Ca3PbS4 [R-3m] / hybrid DFT (HSE06) / computed energy band gap 2.99 eV
TbRu2Ge2 [I4/mmm] / DFT (r2SCAN) / atomic volume 17.6 Å^3/atom [lab value: volume 17.60 Å³/atom (diffraction)]
CaHgO2 [R-3m] / DD-RSH-CAM with spin-orbit coupling / computed lowest direct band-to-band transition energy minus band gap in DD-RSH-CAM 0.44 eV
CdGa4Sb4Se [R3m] / DFT (r2SCAN) / ion-clamped dielectric constant (r²SCAN) 13.18
Ta5W3 [P4/mmm], (0 0 1) facet / r2SCAN+rVV10 / γ_surf 3.20 J/m²
NaCl-type scandium monobismuthide, temperature: 1200 / PET-MAD / thermal expansion anisotropy (α_max − α_min along the cell axes) from 300 K to 1200 K in MD with a universal potential 0.0 ppm/K
CsSnSe3 [P-1], (0 1 0) facet, slab: large / the study of adsorption in HSE06 (starting from r2SCAN+rVV10's structures) / E_ads(H) from HSE06 0.54 eV
Zr4AlN2 [P63/mmc], (20-21) surface / DFT (r2SCAN) / work function 3.62 eV